Computed values

trigonal ScAl2Si2 (P-3m1, No. 164) by PET-OMAD-S (machine-learned potential) => elastic constant C44 56.96 GPa, Poisson's ratio (Hill) 0.286, vL (polycrystal) 6.998 km/s, transverse sound velocity vt of the polycrystalline aggregate 3.829 km/s, Debye temperature (elastic) 484.3 K
SnGeSeTe (R3m), (010) surface, 10.4 Å film by HSE => computed minimum direct energy gap 0.878 eV
(100)-oriented tetragonal Sn4GeTe5 surface (I4, No. 79), film thickness 14.7 Å by PET-OMAD-S (machine-learned potential) => surface energy σ 0.32 J m-2
hexagonal MgYbGa4 (P-6m2, No. 187) by r2SCAN+SOC => electronic DOS in a window of about ±0.2 eV centered on the Fermi energy 0.881 states/eV per atom
(101)-oriented tetragonal iron indium selenide surface (I-42m, No. 121), film thickness 15.4 Å by r²SCAN => largest atomic spin magnetic moment 3.436 Bohr magnetons
(10-10)-oriented rhombohedral LaPdAg2In4 surface (R-3m, No. 166), film thickness 5.4 Å by AM05 (remark: doubtful: it includes the strain energy of another functional's geometry) => surface energy σ 0.85 J m-2
monoclinic HfSnS2Te2 (P2/m, No. 10), 2D slab, 2-layer by r2SCAN+rVV10 (remark: doubtful) => vacuum work function 5.47 eV
monoclinic Mg2CdHg4Te7 (Cm, No. 8), neutral Te interstitial, 42-atom supercell by B3LYP => computed max. energy gap near EF 0.981 eV, computed energy gap between occupied and unoccupied states 0.981 eV
Pt2Si (P-62m), Ge substituting for Si (site 1 of 2), 11.1% Ge by BEEF-vdW => electronic DOS in a window of about ±0.4 eV centered on the Fermi energy 0.192 states/eV per atom
V9Ir (C2/m) by GGA-PBEsol => shortest interatomic distance d_min 2.503 angstrom
rhombohedral Sc2PAs (R-3m, No. 166) by optPBE-vdW => electronic DOS in a window of about ±0.4 eV centered on the Fermi energy 0.147 states/eV per atom
orthorhombic CdZn2S2Te (Imm2, No. 44), Cu substitutional on Zn, 25% Cu doping by DFT-LDA (remark: doubtful) => cell spin magnetic moment 0.001 Bohr magnetons, largest atomic spin magnetic moment 0.000 Bohr magnetons
(100)-oriented orthorhombic Sc2SbSe surface (Pnma, No. 62), film thickness 16.9 Å by HISS => vacuum work function 4.30 eV
monoclinic RuNi4Si10 (C2/m, No. 12) by HSE => electronic DOS in a window of about ±0.4 eV centered on the Fermi energy 0.190 states/eV per atom
triclinic LaAu3Ge (P1, No. 1), Al substitutional on Ge, substituted fraction x = 1/7 by BLYP (remark: doubtful: it includes the strain energy of another functional's geometry) => substitution energy -1.14 eV
trigonal Hf4ZrS6Se4 (P3m1, No. 156), neutral Se antisite on the S site (site 1 of 6), 45-atom supercell by HSE06+D3(BJ) => computed max. energy gap near EF 1.259 eV, computed energy gap between occupied and unoccupied states 1.259 eV
(100)-oriented orthorhombic iron monoboride surface (Cmcm, No. 63), film thickness 5.7 Å by GGA-PBEsol => electronic DOS in a window of about ±0.2 eV centered on the Fermi energy 0.838 states/eV per atom, spin polarization near EF -47.51 %, largest atomic spin magnetic moment 1.784 Bohr magnetons
Zr2TiVS8 (P-3m1), neutral Ti-on-Zr antisite, 36-atom cell by r2SCAN+D3(BJ) (remark: doubtful: the cells may differ in a second way, such as a distortion that only some of them made, so their differences needn't come from the stated change) => largest host-atom relaxation distance 0.185 angstrom
monoclinic Ni2Se3S (C2/m, No. 12), 2D slab, number of layers: 1 by HSE06+D3(BJ) => ionization energy 5.33 eV
Sr2Cu6As5 (I4/mmm), (101) surface, 8.2 Å film by r²SCAN (remark: doubtful: the cells may differ in a second way, such as a distortion that only some of them made, so their differences needn't come from the stated change) => electronic DOS in a window of about ±0.2 eV centered on the Fermi energy 0.386 states/eV per atom
beta-NbPt3 by GGA-PBEsol => a-axis lattice constant 4.871 angstrom, lattice parameter b 5.539 angstrom, lattice parameter c 9.283 angstrom; vs measured: b = 5.537 Å (on the paper's own axes)
(11-20)-oriented rhombohedral HfTi2C2 surface (R-3m, No. 166), film thickness 4.7 Å by r2SCAN+SOC (remark: doubtful: it includes the strain energy of another functional's geometry) => surface energy σ 2.99 J m-2
monoclinic Ga5P2As2Sb (C2, No. 5), In substitutional on Ga (next to 2 As and 2 P), substituted fraction x = 1/15 by HSE (remark: doubtful: it includes the strain energy of another functional's geometry) => substitution energy 0.30 eV
hexagonal magnesium diboride, Ag substitutional on Mg, substituted fraction x = 1/24 by r²SCAN => electronic DOS in a window of about ±0.4 eV centered on the Fermi energy 0.206 states/eV per atom
(110)-oriented tetragonal Y4HfN5 surface (I4/m, No. 87), film thickness 5.3 Å by PET-OMAD-S (machine-learned potential) => surface energy σ 1.75 J m-2
tetragonal Fe3Co4Pt (I4/mmm, No. 139), neutral Pt antisite on the Co site, 32-atom supercell by GGA-PBEsol => largest host-atom relaxation distance 0.128 angstrom
triclinic SnSi3 (P1, No. 1), neutral Sn monovacancy (site 2 of 2), 32-atom supercell by r²SCAN => average outward breathing displacement of the defect's nearest neighbours -0.340 angstrom, largest host-atom relaxation distance 0.525 angstrom
rhombohedral TlLaInCuCl6 (R3, No. 146) by HSE => strong-absorption onset (α = 10 μm⁻¹) 3.723 eV, reflectance (589 nm) 13.04 %, RI at 589 nm 2.131, extinction coefficient at 589 nm 0.000, RI at 193 nm 2.561, extinction coefficient at 193 nm 0.731
L12 CrPd3, neutral Cr antisite on the Pd site, 32-atom supercell by GGA-PBEsol => electronic DOS in a window of about ±0.4 eV centered on the Fermi energy 1.077 states/eV per atom, spin polarization near EF 6.83 %, cell spin magnetic moment 3.044 Bohr magnetons, largest atomic spin magnetic moment 3.103 Bohr magnetons
(100)-oriented tetragonal SrVCoP2 surface (I-4m2, No. 119), film thickness 5.7 Å by GGA-PBEsol => surface energy σ 1.60 J m-2
PdSe6I2, 2D slab by HSE12s => ionization energy 6.30 eV
cubic Ca2AuAg (Fm-3m, No. 225) by HSE12s => electronic DOS in a window of about ±0.4 eV centered on the Fermi energy 0.545 states/eV per atom